According to r2SCAN meta-GGA, C15 TaV2 (space group Fd-3m) has a volume of 14.9 Å³ per atom. When it is measured, the volume is 15.29 Å³/atom (diffraction).
At the r²SCAN+rVV10 level, ZnCd4Se5 (space group I-4) (temperature: 300, grain: 50) shows a lattice thermal conductivity along c at 300 K by the Boltzmann equation in r2SCAN of 4.06 W/(m K).